{"compound": "C5H6N2O5", "space_group": "P-1", "system": "(001) plane strained biaxially by -1.2%", "method": "r2SCAN+D3(BJ)", "atomic volume [Å³ per atom]": 8.8, "experiment": "unstrained C5H6N2O5 (P-1): volume 9.51 Å³/atom (298 K, diffraction)"}
{"compound": "MnIr3O8", "space_group": "R-3m", "system": "+2% uniaxial strain along [11-20], other dimensions held", "method": "hybrid DFT (HSE06)", "remark": "doubtful: the run may have ended in a false, metastable or unconverged electronic or spin state", "computed band gap [eV]": 0.00}